DFT results

[HSE06@PBE] chalcopyrite AgGaS2 in I-42d, started as I-42d: calculated electronic band gap = 2.2 eV; vs experiment: band gap = 2.55 eV (chalcopyrite)
[GGA-PBE] cubic PtAg₃ intermetallic in Pm3̄m, #221: elastic stiffness coefficient c44 = 50.71 GPa, polycrystalline Poisson's ratio ν (Hill average) = 0.371, isotropic aggregate VP = 3.654 km/s, polycrystalline shear wave velocity = 1.654 km/s, Debye temperature ΘD from the average sound velocity = 215.7 K
[PET-OMat-S (machine-learned potential)] hexagonal Pd₃Ni₃GeSi₂ in P6̄, #174, +2.4% biaxial strain in the (0001) plane: volume = 13 Å^3/atom
[PET-OMAD-S+D3(BJ) (machine-learned potential)] WMoSe₃Te, two-dimensional (2D) nanosheet, +1.5% uniaxial strain in its plane, at right angles to a shortest lattice vector: strain energy per atom = 2.274 meV/atom, σ2D (uniaxial, tensile positive) = 1.555 N/m
[PET-OMat-S (machine-learned potential)] TaSi3C2Ge2 in Pm, +0.8% uniaxial strain along [100]: strain energy per atom = 0.651 meV/atom, applied uniaxial stress (σ > 0 for tension) = 1.739 GPa
[MACE-MPA-0 (machine-learned potential)] SnSrTa2O6 in P4/mmm (remark: doubtful: the cell is unstable against strain in DFT): shear modulus (VRH average) = 66.91 GPa, E_Hill = 179.7 GPa, elastic stiffness coefficient c11 = 348.0 GPa, elastic stiffness coefficient c12 = 107.4 GPa, elastic stiffness coefficient c13 = 108.8 GPa, elastic stiffness coefficient c33 = 365.8 GPa
[r2SCAN meta-GGA] cubic antiperovskite lithium oxychloride (remark: without LO-TO splitting): ω_max(Γ) = 579 cm⁻¹
[GFN1-xTB (tight binding)] monoclinic SnSi₇C₈ in Pm, #6, +2.25% shear strain between [010] and [001]: electron effective mass m* = 0.59 m0
[GGA-PBEsol] monoclinic ScMo₂Cr intermetallic in P2/m, #10, +2% biaxial strain in the (100) plane: average DOS within approximately ±0.2 eV of the Fermi level = 1.078 states/eV per atom, mean Fermi speed = 3.467 10⁵ m/s, strain energy per atom = 8.956 meV/atom, average in-plane stress (tensile positive) = 4.775 GPa
[GGA-PBEsol] monoclinic titanium vanadium oxide (TiVO₄) in Pc, #7, +3% biaxial strain in the (010) plane, other dimensions held: average DOS within approximately ±0.4 eV of the Fermi level = 0.336 states/eV per atom, largest single-site spin moment (m_max) = 0.962 μ_B, average in-plane stress (tensile positive) = 11.69 GPa
[PET-OMat-S (machine-learned potential)] hexagonal zirconium iron telluride (Zr₆FeTe₂) in P6̄2m, #189, -3% uniaxial strain along [1-100]: volume = 21 Å^3/atom
[PET-OMat-S (machine-learned potential)] orthorhombic zirconium titanium germanide (ZrTiGe₂) in Pmn2₁, #31: volume = 18 Å^3/atom
[vdW-DF-cx] orthorhombic SnTi₃N₄Cl₄ in Cmm2, #35 (remark: doubtful): electron effective mass m* = 0.56 m0
[r2SCAN meta-GGA] monoclinic SnSi₅C₂ in Cm, #8, +1.5% biaxial strain in the (001) plane: average DOS within approximately ±0.2 eV of the Fermi level = 0.047 states/eV per atom, strain energy per atom = 5.484 meV/atom, average in-plane stress (tensile positive) = 3.574 GPa
[MS2] ScTaSe2Te2 in P3m1: average DOS within approximately ±0.2 eV of the Fermi level = 0.638 states/eV per atom
[GGA-PBEsol] orthorhombic vanadium ruthenium niobium oxide (VRuNb₂O₈) in Immm, #71, -2% biaxial strain in the (001) plane (remark: doubtful): length of lattice vector a = 5.785 Å, lattice constant b = 6.503 Å, lattice parameter c = 6.743 Å, ρ = 6.097 g/cc, mean distance to the closest neighbouring atom = 1.942 Å, shortest Ru–X distance (X in the first shell) = 1.995 Å
[LAK] trigonal GaB₂N₂Sb in P3m1, #156: average DOS within approximately ±0.2 eV of the Fermi level = 0.132 states/eV per atom
[GGA-PBEsol] monoclinic palladium zinc tin germanide (Pd₃Zn₃SnGe) in Pm, #6, +3.6% biaxial strain in the (001) plane, other dimensions held: calculated electronic band gap = 0.0 eV
[optB88-vdW] trigonal WMo₃Se₆Te₂ in P3m1, #156, +2% uniaxial strain along [1-100]: calculated electronic band gap = 0.5 eV
[GGA-PBEsol] orthorhombic AsNbO₄ in Cmmm, #65: lowest optical phonon frequency at Γ (imaginary shown as negative) = -260.3 cm⁻¹
[rigid-ion Morse (force field)] tetragonal GeSiO₄ in I4̄, #82, +0.75% biaxial strain in the (001) plane (remark: doubtful): volume = 19 Å^3/atom
[GGA-PBEsol] Ga4Sb3Bi in Cc: volume = 29 Å^3/atom
[r2SCAN meta-GGA] monoclinic iodine pentoxide in P2₁/c, #14, +3% biaxial strain in the (010) plane, other dimensions held: hole conductivity effective mass (directional harmonic mean) = 2.498 m0, strain energy per atom = 4.904 meV/atom, average in-plane stress (tensile positive) = 1.510 GPa
[rigid-ion Morse (force field)] hexagonal titanium orthosilicate in P6̄m2, #187, -0.5% uniaxial strain along [11-20]: strain energy per atom = 0.154 meV/atom, applied uniaxial stress (σ > 0 for tension) = -0.488 GPa
[r2SCAN meta-GGA] Ag in Fm-3m: elastic stiffness coefficient c44 = 45.16 GPa; vs experiment: C44 = 45.3 GPa (single crystal, 298 K)
[PET-OMat-S (machine-learned potential)] tetragonal WCo₆ intermetallic in I4/mmm, #139: lowest optical phonon frequency at Γ (imaginary shown as negative) = 88.33 cm⁻¹
[GGA-PBEsol] tetragonal Ba₄Hf₂ZrTiO₁₂ in I4mm, #107, -1.5% uniaxial strain along [100], other dimensions held: calculated electronic band gap = 2.6 eV
[GGA-PBE] monoclinic PtNi₄Zn₅ intermetallic in C2/m, #12, +1.5% uniaxial strain along [100] (remark: doubtful): DOS at EF = 0.282 states/eV per atom
[GGA-PBE] Si3N4 in Fd-3m, on the lattice of Ge3N4 (remark: without LO-TO splitting): ω_max(Γ) = 706 cm⁻¹; vs experiment: unstrained Si3N4 (P63/m): highest zone-centre phonon = 1047 cm⁻¹ (Raman)
[r2SCAN meta-GGA] WVTe4, sheet: average DOS within approximately ±0.2 eV of the Fermi level = 0.419 states/eV per atom
[MACE-MPA-0 (machine-learned potential)] hexagonal Pd₇Al₂Ga₂ intermetallic in P6̄m2, #187 (remark: without LO-TO splitting): ω_max(Γ) = 303 cm⁻¹
[r2SCAN meta-GGA] cubic NaBi₂ intermetallic in Fd3̄m, #227 (remark: doubtful): formation energy = -0.1 eV atom⁻¹